Simulation summary

1. kawazulite (Bi$_2$SeTe$_2$), substitutional Re impurity at the Bi site, 1 out of 14: r2SCAN (remark: doubtful: it includes the strain energy of another functional's geometry) substitution energy 2.3 eV
2. Al$_2$C$_5$Si$_2$Zr$_2$ (R$\bar{3}$m, No. 166): TASK N(E) within ~0.4 eV of E$_F$ 0.116 states/eV per atom
3. HgZn2S3 (Cmc21), (010) surface, 10.2 Å film: r2SCAN E$_{vac}$ − E$_{CBM}$ 4.4 eV
4. Mg2LaAg (F-43m), K substituting for La, 1 in 8: SOGGA N(E) within ~0.4 eV of E$_F$ 0.613 states/eV per atom
5. Y3ScO (R-3m), C substituting for O, 1 in 7: r2SCAN N(E) within ~0.4 eV of E$_F$ 1.200 states/eV per atom
6. AlK$_2$LiP$_2$ (Ibam, No. 72): PBEsol Debye temperature derived from elastic moduli 364.3 K
7. SrMg4Ag2 (P42/mnm): HSE06 (remark: doubtful: it includes the strain energy of another functional's geometry) E$_{form}$ -0.2 eV/atom
8. Cu$_2$Ti (Fd$\bar{3}$m, No. 227): r2SCAN+rVV10 N(E) within ~0.4 eV of E$_F$ 0.816 states/eV per atom, spin polarization P close to the Fermi level 21.11 %, largest local magnetic moment (spin contribution) 1.403 μ_B
9. antiperovskite Co$_4$N: PBEsol lattice parameter a 3.670 Å [experiment: a = 3.738 Å]
10. Pd$_7$Y (Fm$\bar{3}$m, No. 225), neutral Y vacancy, simulation box of 32 atoms: optPBE-vdW (remark: doubtful) N(E) within ~0.4 eV of E$_F$ 1.199 states/eV per atom
11. Nb3Mo3CoAl (R3), neutral Nb vacancy, 32-atom cell, from the pure elements: PBEsol energy of formation 3.2 eV
12. AgPt$_2$Sc (I4/mmm, No. 139), substitutional Li impurity at the Ag site, 1 out of 8: r2SCAN+SOC (remark: doubtful: it includes the strain energy of another functional's geometry) substitution energy -0.7 eV
13. Pt$_2$Ti$_3$Zn (Pmma, No. 51), substitutional vanadium impurity at the Ti site (next to 4 Pt, 4 Ti and 4 Zn), 1 out of 12: PBEsol N(E) within ~0.4 eV of E$_F$ 0.933 states/eV per atom, spin polarization P close to the Fermi level 0.78 %, largest local magnetic moment (spin contribution) 0.810 μ_B
14. ordered PtSe$_{1.5}$Te$_{0.5}$, neutral Pt vacancy (next to 5 Se and 1 Te) in a sheet, simulation box of 24 atoms: r2SCAN+D3(BJ) (remark: doubtful) electron work function 5.3 eV
15. Al$_2$CoIrO$_8$ (Immm, No. 71): MACE-MPA-0 (machine-learned potential) transverse wave speed c$_T$ in a polycrystalline solid 3.431 km/s, Debye temperature derived from elastic moduli 533.1 K
16. MnPt$_2$Se$_6$ (C2/m, No. 12), free-standing 2D crystal, number of layers: 1: HSEsol theoretical electronic band gap 0.8 eV
17. MoRh$_5$RuTa (Amm2, No. 38): r2SCAN ρ 13.05 g/cm^3, average nearest-neighbour interatomic distance 2.690 Å, lattice parameter a 4.372 Å, lattice parameter b 5.464 Å, c-axis lattice parameter 9.509 Å, mean Rh–neighbor distance (12 nearest neighbors) 2.718 Å
18. BrClCo$_2$Se$_2$ (P$\bar{1}$, No. 2): r2SCAN+rVV10 theoretical electronic band gap 1.0 eV
19. BaO$_8$ScV$_2$ (P$\bar{3}$m1, No. 164), neutral O vacancy (1-fold site), 36-atom host supercell, chemical potentials taken from the elemental phases: r2SCAN+rVV10 energy of formation -1.4 eV
20. AlAuTi (F$\bar{4}$3m, No. 216): DD-r2SCANH theoretical maximum bandgap in the neighbourhood of the Fermi energy 1.034 eV, theoretical highest occupied to lowest unoccupied eigenvalue gap 1.034 eV
21. As$_3$Ga$_4$In$_4$Sb$_5$ (P1, No. 1): HISS (remark: doubtful) theoretical maximum bandgap in the neighbourhood of the Fermi energy 0.467 eV, theoretical highest occupied to lowest unoccupied eigenvalue gap 0.467 eV
22. Sc$_2$Se$_3$ (R$\bar{3}$m, No. 166): SevenNet-0+D3(BJ) (machine-learned potential) C44 9.10 GPa, VRH Poisson's ratio 0.300
23. Ba2SnTe3 (P-3m1): MACE-MPA-0 (machine-learned potential) atomic volume 40 Å³ per atom
24. (10$\bar{1}$0)-oriented CoCu$_2$Ni$_2$ surface (P$\bar{3}$m1, No. 164), 8.6 Å thick film: vdW-DF-cx (remark: doubtful: it includes the strain energy of another functional's geometry) surface energy 2.9 J m⁻²